First-principles data

compound, symmetry, system, measured, functional, bulk modulus K [GPa]
Cs2TlAgF6, "Fm-3m, No. 225", -, -, r2SCAN+rVV10, 53
K2Sr2Mo3O12, "P1, No. 1", NM calculation, -, r2SCAN, 22
geikielite (MgTiO3), -, -, "bulk modulus = 161 GPa (single crystal, high-pressure single-crystal X-ray diffraction)", r2SCAN+rVV10, 183
UAu2Si2, "I4/mmm, No. 139", -, -, r2SCAN, 124
Ni5Zn2Ge, Pmm2, -, -, r2SCAN, 187
RbNa2AuO2, "Pnnm, No. 58", -, -, PBE, 31
Ag2ZrIn, "Fm-3m, No. 225", -, -, r2SCAN, 115
Re3Ni3IrPt, P-6m2, -, -, r2SCAN, 316